With hybrid DFT (HSE06), we obtain for In3GaP3As (Pm) a lattice constant a of 5.852 Å, a lattice constant b of 4.121 Å, a lattice constant c of 8.272 Å, a density of 4.845 g/cm³, a mean distance to the nearest neighbour of 2.478 Å and a β of the conventional cell of 90.07 °.
With DFT (r2SCAN), we obtain for Pb5SeTe4 (R-3m) a lattice constant a of 4.570 Å, a lattice constant c of 55.93 Å, a density of 8.002 g/cm³ and a mean distance to the nearest neighbour of 3.217 Å.
With DFT (r2SCAN), we obtain for MoSiC2 (P63mc) a lattice constant a of 3.105 Å, a lattice constant c of 11.13 Å, a density of 5.289 g/cm³ and a mean distance to the nearest neighbour of 1.929 Å.
With DFT (r2SCAN), we obtain for MgZnTe2 (P-4m2) a lattice constant a of 4.431 Å, a lattice constant c of 12.67 Å, a density of 4.603 g/cm³, a mean distance to the nearest neighbour of 2.710 Å, a shortest distance from Te to its first shell of neighbours of 2.668 Å and a longest distance from Te to its first shell of neighbours of 2.781 Å.
Calculations on Cd$_{5}$SSe$_{3}$Te (#160) (uniaxial [11$\bar{2}$0] strain of -1.2%) with DFT (r2SCAN) yield a lattice constant a of 4.364 Å, a lattice constant c of 53.60 Å, a density of 5.450 g/cm³, a mean distance to the nearest neighbour of 2.638 Å, a shortest distance from S to its first shell of neighbours of 2.535 Å and a longest distance from S to its first shell of neighbours of 2.614 Å.
Calculations on the Mo-Cr compound Mo$_{3}$Cr (#71) (under biaxial strain of -1% in the (001) plane) with DFT (r2SCAN) yield a lattice constant a of 3.056 Å, a lattice constant b of 4.321 Å, a lattice constant c of 8.781 Å, a density of 9.735 g/cm³, a mean distance to the nearest neighbour of 2.646 Å and a shortest distance from Mo to its first shell of neighbours of 2.646 Å.
With DFT (r2SCAN), we obtain for ordered Cs$_{1.5}$Rb$_{0.5}$Se (#115) (under 0.5 GPa pressure) a lattice constant a of 5.842 Å, a lattice constant c of 8.259 Å, a density of 3.783 g/cm³, a mean distance to the nearest neighbour of 3.567 Å and a mean distance from the Se site to its 8 nearest neighbours of 3.577 Å.
As measured, Si (α) has a density of 2.33 g/cm³ (298 K). With DFT (r2SCAN), we obtain for silicon (#11) a lattice constant a of 6.138 Å, a lattice constant b of 3.848 Å, a lattice constant c of 9.098 Å, a density of 2.247 g/cm³, a mean distance to the nearest neighbour of 2.336 Å and a β of the conventional cell of 105.0 °.
Calculations on NiSn4 (I4/mmm) (-1.2% biaxial strain in the (001) plane) with DFT (r2SCAN) yield a lattice constant a of 4.333 Å, a lattice constant c of 12.37 Å, a density of 7.632 g/cm³, a mean distance to the nearest neighbour of 2.685 Å, a shortest distance from Sn to its first shell of neighbours of 2.685 Å and a longest distance from Sn to its first shell of neighbours of 3.174 Å.
Calculations on the yttrium oxide YO$_{2}$ (#12) with DFT (r2SCAN) yield a lattice constant a of 6.697 Å, a lattice constant b of 3.752 Å, a lattice constant c of 6.188 Å, a density of 5.202 g/cm³, a mean distance to the nearest neighbour of 1.988 Å and a mean distance from Y to its 7 nearest neighbours of 2.330 Å.
With DFT (r2SCAN), we obtain for the lanthanum ruthenium aluminum oxide La$_{2}$RuAlO$_{6}$ (#148) a lattice constant a of 5.554 Å, a lattice constant c of 13.12 Å, a density of 7.131 g/cm³, a mean distance to the nearest neighbour of 2.018 Å and a mean distance from La to its 9 nearest neighbours of 2.633 Å.
With DFT (r2SCAN), we obtain for ordered In$_{0.5}$Al$_{0.5}$P (#160) (under biaxial strain of +2% in the (11$\bar{2}$0) plane) a lattice constant a of 4.070 Å, a lattice constant c of 40.31 Å, a density of 3.568 g/cm³, a mean distance to the nearest neighbour of 2.450 Å, a shortest distance from Al to its first shell of neighbours of 2.387 Å and a longest distance from Al to its first shell of neighbours of 2.474 Å.
With DFT (r2SCAN), we obtain for the indium gallium nitride In$_{2}$GaN$_{3}$ (#164) (under 20 GPa pressure) a lattice constant a of 3.108 Å, a lattice constant c of 7.648 Å, a density of 8.861 g/cm³, a mean distance to the nearest neighbour of 2.178 Å, a shortest distance from In to its first shell of neighbours of 2.237 Å and a longest distance from In to its first shell of neighbours of 2.252 Å.
Measurements on unstrained LaNiO2 (infinite-layer tetragonal, P4/mmm) find a = 3.958, c = 3.363 Å (300 K, powder XRD). Calculations on the lanthanum nickel oxide LaNiO$_{2}$ (#123) (under biaxial strain of -2.4% in the (001) plane) with DFT-PBEsol yield a lattice constant a of 3.792 Å, a lattice constant c of 3.407 Å, a density of 7.782 g/cm³, a mean distance to the nearest neighbour of 2.059 Å, a shortest distance from Ni to its first shell of neighbours of 1.896 Å and a longest distance from Ni to its first shell of neighbours of 1.896 Å.
Calculations on YFI$_{2}$ (#194) (under biaxial strain of -3% in the (11$\bar{2}$0) plane) with HSE06+D3 yield a lattice constant a of 4.000 Å, a lattice constant c of 15.47 Å, a density of 5.481 g/cm³, a mean distance to the nearest neighbour of 2.702 Å, a shortest distance from F to its first shell of neighbours of 2.277 Å and a longest distance from F to its first shell of neighbours of 2.365 Å.
With DFT (r2SCAN), we obtain for the Ta-V compound Ta$_{2}$V$_{3}$ (#69) a lattice constant a of 3.173 Å, a lattice constant b of 4.545 Å, a lattice constant c of 21.17 Å, a density of 11.20 g/cm³ and a mean distance to the nearest neighbour of 2.555 Å.
Calculations on the magnesium gold fluoride MgAu$_{2}$F$_{8}$ (#12) (under biaxial strain of -1.5% in the (001) plane) with r²SCAN+D3(BJ) yield a lattice constant a of 8.729 Å, a lattice constant b of 6.351 Å, a lattice constant c of 5.423 Å, a density of 6.459 g/cm³, a mean distance to the nearest neighbour of 1.929 Å and a shortest distance from Au to its first shell of neighbours of 1.909 Å.
Experiment gives unstrained SnS2 (P-3m1) a density of 4.5 g/cm³ (288 to 298 K). Experiment gives unstrained SnS2 (berndtite-4H, P63mc) a = 3.65, c = 11.8 Å. Calculations on 4H-SnS2 (P63mc) (+1.5% biaxial strain in the (0001) plane) with r²SCAN+D3(BJ) yield a lattice constant a of 3.713 Å, a lattice constant c of 11.76 Å, a density of 4.322 g/cm³, a mean distance to the nearest neighbour of 2.584 Å, a shortest distance from S to its first shell of neighbours of 2.584 Å and a longest distance from S to its first shell of neighbours of 2.584 Å.
With DFT-PBEsol, we obtain for PtNi5 (P-6m2) a lattice constant a of 2.565 Å, a lattice constant c of 12.10 Å, a density of 11.76 g/cm³, a mean distance to the nearest neighbour of 2.455 Å, a shortest distance from Pt to its first shell of neighbours of 2.565 Å and a longest distance from Pt to its first shell of neighbours of 2.642 Å.
Calculations on CN2OS2 (P212121) (at 4 GPa) with r²SCAN+D3(BJ) (remark: doubtful) yield a lattice constant a of 3.736 Å.
Calculations on Au2Ag8InSb (C2/m) with DFT (r2SCAN) (remark: doubtful: the k-mesh, or the interpolation on it, may be too coarse) yield a lattice constant a of 8.314 Å, a lattice constant b of 8.247 Å and a lattice constant c of 6.731 Å.
In the lab, SrZnO2 (Pnma) shows a = 5.84, b = 3.35, c = 11.37 Å (diffraction, on the paper's own axes). With hybrid DFT (HSE06), we obtain for strontium zinc oxide (#62) (under 8 GPa pressure) a lattice constant a of 5.673 Å, a lattice constant b of 3.277 Å, a lattice constant c of 11.02 Å, a density of 6.001 g/cm³, a mean distance to the nearest neighbour of 2.078 Å and a shortest distance from Zn to its first shell of neighbours of 1.927 Å.
Calculations on LaIrH6 (R-3m) (-2.4% biaxial strain in the (11-20) plane) with DFT (r2SCAN) yield a lattice constant a of 4.607 Å, a lattice constant c of 11.63 Å, a density of 7.711 g/cm³, a mean distance to the nearest neighbour of 1.761 Å, a shortest distance from H to its first shell of neighbours of 1.651 Å and a longest distance from H to its first shell of neighbours of 1.651 Å.
Calculations on Rh$_{3}$AsP (#24) with DFT (r2SCAN) yield a lattice constant a of 4.815 Å, a lattice constant b of 4.822 Å, a lattice constant c of 12.60 Å, a density of 9.414 g/cm³, a mean distance to the nearest neighbour of 2.349 Å and a shortest distance from P to its first shell of neighbours of 2.301 Å.
With r²SCAN+rVV10, we obtain for 2H-vanadium ditelluride (#194) a lattice constant a of 3.640 Å, a density of 6.541 g/cm³ and a mean distance to the nearest neighbour of 2.711 Å.
With hybrid DFT (HSE06), we obtain for the lutetium copper oxide Lu$_{3}$CuO$_{6}$ (#2) a lattice constant a of 3.473 Å, a lattice constant b of 5.319 Å, a lattice constant c of 6.804 Å, a density of 9.252 g/cm³, a mean distance to the nearest neighbour of 2.006 Å and a shortest distance from O to its first shell of neighbours of 1.824 Å.
Calculations on LaSc5O9 (Cm) (-2.4% uniaxial strain along [010]) with DFT (r2SCAN) yield a lattice constant a of 13.92 Å, a lattice constant b of 3.184 Å, a lattice constant c of 8.203 Å, a density of 4.727 g/cm³, a mean distance to the nearest neighbour of 2.093 Å and a shortest distance from La to its first shell of neighbours of 2.273 Å.
With DFT (r2SCAN), we obtain for CaMgZn2Al (I-4m2) a lattice constant a of 4.281 Å, a lattice constant c of 11.23 Å, a density of 3.583 g/cm³ and a mean distance to the nearest neighbour of 2.697 Å.
Calculations on the Pt-Au-Zn compound Pt$_{2}$AuZn$_{3}$ (#123) (under 1.5 GPa pressure) with DFT (r2SCAN) yield a lattice constant a of 2.847 Å, a lattice constant c of 10.77 Å, a density of 14.89 g/cm³, a mean distance to the nearest neighbour of 2.668 Å, a shortest distance from Au to its first shell of neighbours of 2.794 Å and a longest distance from Au to its first shell of neighbours of 2.847 Å.
Calculations on the chromium copper arsenide CrCu$_{3}$As$_{2}$ (#115) with DFT (r2SCAN) yield a lattice constant a of 3.826 Å, a lattice constant c of 5.918 Å, a density of 7.524 g/cm³ and a mean distance to the nearest neighbour of 2.452 Å.
With DFT-PBEsol, we obtain for the Co-Pt-Ni compound CoPt$_{2}$Ni$_{2}$ (#107) a lattice constant a of 2.651 Å, a lattice constant c of 17.68 Å, a density of 15.14 g/cm³ and a mean distance to the nearest neighbour of 2.538 Å.
Calculations on Sc2Se2S (Immm) with DFT (r2SCAN) yield a lattice constant a of 3.732 Å, a lattice constant b of 5.397 Å, a lattice constant c of 11.52 Å, a density of 4.007 g/cm³, a mean distance to the nearest neighbour of 2.629 Å and a mean distance from S to its 4 nearest neighbours of 2.599 Å.